Computed values

MS-PBEl gives B on the C site in gamma-molybdenum monocarbide (1-in-18 replacement) a density of states within about 0.4 eV of the Fermi level of 0.258 states/eV per atom.
LDA gives a rhombohedral ScIr₂Ga₄(0001) slab (R3̄m) (13.8-Å-thick slab) a work function of 4.41 eV.
LDA predicts that a (112̄0)-oriented film of magnesium carbodiimide (thickness: approx. 8 Å) has an ionization energy of 5.57 eV.
r²SCAN-L gives Te on the P site (site 3 of 4) in tetragonal Hf₄Ni₃P₈ (P4̄m2) (12.5% Te doping) a density of states within about 0.4 eV of the Fermi level of 0.420 states/eV per atom.
r²SCAN predicts that In substituting for Si (13-fold site) in Zr5Si4 (P63/mcm) (1 in 16) has a lattice constant a of 8.256 Å, a lattice constant c of 5.676 Å, a mean distance from the doped site to its 13 nearest neighbours of 3.120 Å and a change in volume per atom of 1.410 %.
LDA gives a tetragonal AuAg₈(1 1 0) slab (I4/mmm) (12.2-Å-thick slab) a computed band gap of 0.00 eV.
MACE-MPA-0 (machine-learned potential) predicts that TaNbNiSi2 (Cm) has a shear modulus (Hill average) of 128.7 GPa, a Young's modulus (Hill average) of 324.0 GPa, an energy of mixing from Nb2NiSi2 and Ta2NiSi2 in the Immm structure of 3.873 meV/atom, a Poisson's ratio (Hill average) of 0.259, a longitudinal speed of sound in a polycrystal of 6.565 km/s and a transverse speed of sound in a polycrystal of 3.746 km/s.
HSE06 gives a neutral Hg-on-Zn antisite (site 1 of 2) in monoclinic ordered Hg₀.₆Zn₀.₄S (Cm) (30-site supercell) a computed widest gap near the Fermi level of 0.818 eV and a computed gap between filled and empty levels of 0.818 eV.
r²SCAN gives a neutral Mn vacancy in rhombohedral MnFe₄Co₃ (R3̄m) (32-site supercell) (remark: doubtful) a net spin moment of the cell of 74.94 μB.
HSE06 predicts that a cubic MnAu₂Zn(1 1 0) slab (Fm3̄m) (4.4-Å-thick slab) has a computed band gap of 0.00 eV.
HSE06 predicts that a (0 0 1)-oriented surface of baryte (barium sulphate) (3.6-Å-thick slab) has a mean distance to the nearest neighbour of 1.687 Å, a distance between the film's outermost nuclei of 2.460 Å and a shortest distance between two atoms of 1.466 Å.
LDA gives tetragonal Ca₂IrSn₈ (P4/mmm) a density of states within about 0.4 eV of the Fermi level of 0.411 states/eV per atom.
PBEsol gives a neutral Si vacancy (site 1 of 3) in orthorhombic Ru₆GeSi₅ (Pmmm) (24-atom simulation cell, with respect to the elemental phases) a defect formation energy of 2.00 eV.
HISS gives an orthorhombic BaSrGe₃(1 0 0) slab (Cmcm) (9.7-Å-thick slab) a density of states within about 0.2 eV of the Fermi level of 0.374 states/eV per atom.
HSE06 predicts that a hexagonal CaHgSn(101̄0) slab (P6₃mc) (8.3-Å-thick slab) has a density of states within about 0.2 eV of the Fermi level of 0.420 states/eV per atom.
r²SCAN gives trigonal Y₂Cu₆Al (P3̄m1) a density of states within about 0.4 eV of the Fermi level of 0.462 states/eV per atom.
r²SCAN predicts that a tetragonal Cs₂VF₄(1 0 0) slab (I4/mmm) (6.3-Å-thick slab) (remark: not the ground state) has an ionization energy of 1.31 eV.
PBEsol+SOC predicts that tetragonal RhPtNi₂ (I4̄m2) has a density of states within about 0.2 eV of the Fermi level of 1.743 states/eV per atom, a largest spin moment on one atom of 0.512 μB and a largest orbital moment on one atom, in size of 0.030 μB.
r²SCAN+D3(BJ) gives orthorhombic silicon diarsenide a volume of 23.1 Å³/atom. Experimentally, SiAs2 (Pa-3) has a volume of 18.21 Å³/atom (diffraction).
PBEsol predicts that P on the Se site in a sheet of TeSe₂ (1-in-24 replacement) has a work function of 5.45 eV.
BEEF-vdW gives monoclinic ordered In₀.₅Ga₀.₅S (C2/m) an energy of formation of -0.63 eV/atom.
r²SCAN gives a monoclinic MgZn₅O₆(1 0 0) slab (C2/m) (12.8-Å-thick slab) a surface energy of 0.87 J/m2.
r²SCAN predicts that Ge on the Al site (12-fold site) in tetragonal Mn₃CoAl₄ (P4/mmm) (1-in-16 replacement) has a density of states within about 0.4 eV of the Fermi level of 0.463 states/eV per atom, a spin polarisation near the Fermi level of -27.93 %, a net spin moment of the cell of 31.58 μB and a largest spin moment on one atom of 2.886 μB.
GW (G₀W₀@HSE06) gives double perovskite strontium aluminum tantalate a computed widest gap near the Fermi level of 5.919 eV and a computed gap between filled and empty levels of 5.919 eV.